formula & symmetry & lab value & method & remark & cell volume per atom [A^3/atom] \\
\hline
Y5N & R-3m, No. 166 & - & PET-OMAD-S (machine-learned potential) & - & 25.4 \\
ordered Cs0.5Rb0.5NbN2 & F-43m, No. 216 & - & LDA & - & 20.8 \\
Ta2VRh3Ni6 & C2/m, No. 12 & - & PBEsol & - & 12.4 \\
ordered Sr0.25Ca0.75ZrO3 & P-42m, No. 111 & - & rigid-ion Morse (force field) & - & 13.5 \\
BaTiO3 & C2/c, No. 15 & BaTiO3 (R3m): volume = 12.83 Å³/atom (diffraction) & r2SCAN & - & 17.8 \\
Nb2Mn3Ge & P63/mmc & - & HSE06 & doubtful & 16.2 \\
KN3 & R-3m, No. 166 & KN3 (I4/mcm): volume = 16.62 Å³/atom (diffraction) & r2SCAN & - & 20.3 \\
LaInPo2 & Amm2, No. 38 & - & PET-MAD-S 1.6 (machine-learned potential) & - & 33.4 \\
α-PbO2-type SnO2 & Pbcn, No. 60 & SnO2 (P42/mnm): volume = 11.92 Å³/atom (diffraction) & r2SCAN & - & 11.9 \\
BaMgO2 & P3121, No. 152 & - & PBEsol & - & 16.7 \\
BaCa4Te5 & C2/m & - & PET-OMAD-S (machine-learned potential) & - & 33.2 \\
Y6Pd4MgGa & I4/mmm & - & HSE06 & - & 22.8 \\